Calculated properties

[r2SCAN] Li₂P₂Pt (space group P4/mbm): calculated electronic band gap = 0.00 eV
[r2SCAN+rVV10] indium(I) bromide (InBr) (space group Pm-3m): calculated electronic band gap = 1.15 eV; vs experimental value: InBr (Cmcm): band gap = 2.13 eV (an indirect exciton gap, at 2 K, by wavelength-modulated absorption, on a single crystal)
[HSE06] LuTe₂Tl (space group R-3m): calculated electronic band gap = 0.00 eV
[r2SCAN+rVV10] I₃LiSn (space group Imm2): calculated electronic band gap = 1.61 eV
[G0W0 with spin-orbit coupling] TlReO4 (space group I41/a): calculated electronic band gap = 5.35 eV
[r2SCAN+rVV10] S₄SnTl₄ (space group P2₁/c): calculated electronic band gap = 1.81 eV; vs experimental value: band gap = 2.0 eV
[r2SCAN+rVV10] CuS (space group R-3m): calculated electronic band gap = 0.00 eV
[HSE06] Mo2PoO8 (space group P-3m1): calculated electronic band gap = 4.68 eV